Simulation summary

r²SCAN gives Ca₃Pd₂ (R-3) a volume per atom of 26 Å3/atom.

r²SCAN gives valentinite (antimony trioxide) a volume per atom of 17 Å3/atom. As measured, it has a volume of 16.50 Å³/atom (diffraction).